SrCO3 [R3m] | GGA-PBEsol | bulk modulus K 56 GPa; vs expt.: SrCO3 (Pnma): bulk modulus 62 GPa (powder, high-pressure X-ray diffraction)
Sr2Y2LiAgSe6 [Amm2] | HSE | D_calc 5.128 g/cm3 | ⟨dNN⟩ 2.696 Å | lattice parameter a 10.69 Å | lattice constant b 4.166 Å | c-axis lattice parameter 13.69 Å | ⟨dNN⟩ (Li site, 4-fold coordination) 2.495 Å
Mg2SrO3 [P-3m1] | r²SCAN | Debye temperature (elastic) 622.8 K
TaRhCo [P63/mmc] | r²SCAN | elastic modulus C33 460.5 GPa | elastic modulus C44 68.48 GPa | νH 0.336 | longitudinal sound speed in the polycrystalline material 5.371 km/s | polycrystalline transverse sound velocity 2.671 km/s | Debye temperature (elastic) 373.4 K
ordered CsCl0.25Br0.75 [Pm-3m], in the Fr4ClBr3 lattice | HSE | theoretical bandgap 5.40 eV
PtAlSi [F-43m] | PET-OMAD-S (machine-learned potential) | lowest q = 0 optical phonon frequency ν_opt (minus sign if imaginary) 237.2 1/cm
Y2Ir2Cu [Immm] | r²SCAN | lattice parameter a 4.191 Å | lattice constant b 5.675 Å | c-axis lattice parameter 8.199 Å | D_calc 10.66 g/cm3 | ⟨dNN⟩ 2.704 Å | shortest Y–X distance (X in the first shell) 2.860 Å
Na2BaSrAs2 [P-4m2] | r2SCAN+D3(BJ) | formation enthalpy -1.04 eV per atom
GaAl2N3 [Immm], under biaxial strain of +1.5% in the (010) plane, other dimensions fixed | PBEsol+D3 | theoretical minimum direct band gap 2.474 eV; vs expt.: GaAl2N3 (alloy, P63mc): band gap 4.87 eV (film, optical transmittance and reflectance)
TiSnPtS6 [P3m1] | HSE06+D3(BJ) | bulk modulus K 52 GPa
Ba2OsBiO6 [R-3], +1.5% uniaxial strain along [1-100], other dimensions held | SOGGA (remark: not the ground state) | net magnetic moment μ 0.30 μB/atom
MgZn2F6 [P-31m], under 8 GPa pressure | r²SCAN | lattice parameter a 5.019 Å | c-axis lattice parameter 4.281 Å | D_calc 4.785 g/cm3 | ⟨dNN⟩ 1.971 Å | shortest F–X distance (X in the first shell) 1.964 Å | longest center-to-vertex distance in the F coordination polyhedron 1.998 Å
SrLiSb [P-6m2] | PET-OMat-S (machine-learned potential) | bulk modulus K 31 GPa
La4NAsSb2 [P2/m] | GGA-PBEsol | mean atomic volume 27.9 Å³/atom
Ti2N2O [I4/mmm], in the Zr2N2O lattice | MS1 | theoretical bandgap 1.23 eV
B2 CoFe [Pm-3m], under biaxial strain of -3% in the (111) plane, other dimensions fixed | r²SCAN | lowest q = 0 optical phonon frequency ν_opt (minus sign if imaginary) 290.9 1/cm
NbSiC2 [R3m] | r²SCAN | D_calc 4.897 g/cm3 | ⟨dNN⟩ 1.960 Å | lattice parameter a 3.201 Å | c-axis lattice parameter 16.62 Å | ⟨dNN⟩ (Nb site, 4-fold coordination) 2.082 Å
Ti3S2Se3Te [P3m1], +5.4% shear strain between [11-20] and [1-100] | r2SCAN+rVV10 | ⟨dNN⟩ 2.493 Å | shortest Ti–X distance (X in the first shell) 2.406 Å | longest center-to-vertex distance in the Ti coordination polyhedron 2.799 Å
TiRhCu [C2/c], under biaxial strain of +4.5% in the (010) plane, other dimensions fixed | r²SCAN | ⟨dNN⟩ 2.588 Å | shortest Rh–X distance (X in the first shell) 2.570 Å | longest center-to-vertex distance in the Rh coordination polyhedron 3.128 Å
Ta6CN5 [R32] | PET-OMat-S (machine-learned potential) | lowest q = 0 optical phonon frequency ν_opt (minus sign if imaginary) 136.3 1/cm
Ba2ZrS2Te2 [I4/mmm] | r²SCAN | mean atomic volume 31.9 Å³/atom
molybdenum monophosphide (MoP) [Fm-3m] | PBEsol+DMFT | theoretical bandgap 0.00 eV; vs expt.: MoP (P-6m2): band gap 0 eV (a metal, no gap)
NaPtPS2O2 [Ima2] | GGA-PBEsol | polycrystalline transverse sound velocity 1.620 km/s | Debye temperature (elastic) 192.2 K
CsSrInBr6 [P312] | GGA-PBEsol | mean atomic volume 41.8 Å³/atom
RbLiSnCl6 [P312] | GGA-PBEsol | lowest q = 0 optical phonon frequency ν_opt (minus sign if imaginary) 45.58 1/cm | mean electronic dielectric constant ε∞ 2.723 | zero-frequency electronic refractive index (directional average) 1.650 | optical anisotropy Δn (ne − no) -0.090
Al3PAs2 [I-4m2], -0.8% biaxial strain in the (110) plane | GGA-PBEsol | theoretical minimum direct band gap 1.655 eV
NaCdIrH6 [F-43m] | r²SCAN | mean atomic volume 9.3 Å³/atom
AgMgSn [I4mm] | HSE (remark: doubtful: it relaxed to a cell whose proportions differ from the given one's by over 8%) | theoretical bandgap 0.00 eV
MoSn3S6Se2 [C2/m] | r²SCAN | DOS within ~0.4 eV of EF 0.469 states/eV per atom
SrPdSn2Si [I4mm] | r2SCAN+rVV10 | DOS within ~0.2 eV of EF 0.292 states/eV per atom
SrIrCuZn [R3m] | r²SCAN | ρ(300 K) 17.9 uOhm cm
L12 Ni3Co [Pm-3m] | SOGGA | lowest q = 0 optical phonon frequency ν_opt (minus sign if imaginary) 219.4 1/cm